According to DFT-PBEsol, hexagonal scandium nickel silicide Sc<sub>2</sub>Ni<sub>3</sub>Si (P6<sub>3</sub>/mmc, no. 194) has a formation energy of -0.78 eV/atom.

At the r2SCAN+rVV10 level, fluorine on the oxygen site (F<sub>O</sub>) (site 1 of 3) in orthorhombic CaSeO<sub>4</sub> (Cmce, no. 64) (site fraction 1/16) shows a net spin moment of the cell of 1 μB and a largest spin moment on one atom of 0.194 μB.

At the DFT-PBEsol level, manganese on the copper site (Mn<sub>Cu</sub>) in triclinic CuWO<sub>4</sub> (P-1, no. 2) (site fraction 1/4) (remark: not the ground state) shows a density of states within about 0.4 eV of the Fermi level of 0.224 states/eV per atom, a spin polarisation near the Fermi level of -52.07 %, a net spin moment of the cell of 6 μB and a largest spin moment on one atom of 3.257 μB.

According to DFT (r2SCAN), the trigonal Zn<sub>3</sub>S<sub>2</sub>Se(10-10) surface (P31m, no. 157) (17.3 Å thick film) has an electron affinity of 3.50 eV.

According to DFT (r2SCAN), Y4Ag2InGa (R-3m) has a density of states within about 0.4 eV of the Fermi level of 0.646 states/eV per atom.

Experimentally, bulk BaF2 (Fm-3m) has a band gap of 10.5 eV. At the r2SCAN+rVV10 level, the fluorite-type BaF<sub>2</sub>(110) surface (8.7 Å thick film) shows a theoretical band gap of 6.37 eV.

According to DFT-PBEsol, zinc on the cobalt site (Zn<sub>Co</sub>) (site 1 of 2) in cubic Ti-Co-Al compound Ti<sub>6</sub>Co<sub>7</sub>Al<sub>16</sub> (Fm-3m, no. 225) (site fraction 1/7) has a lattice constant a of 11.74 Å, a mean distance from the doped site to its 8 nearest neighbours of 2.509 Å and a change in volume per atom of 2.104 %.

According to hybrid DFT (HSE06), monoclinic CoRhAs<sub>2</sub>P<sub>2</sub> (Pc, no. 7) has a volume of 14.9 Å³/atom.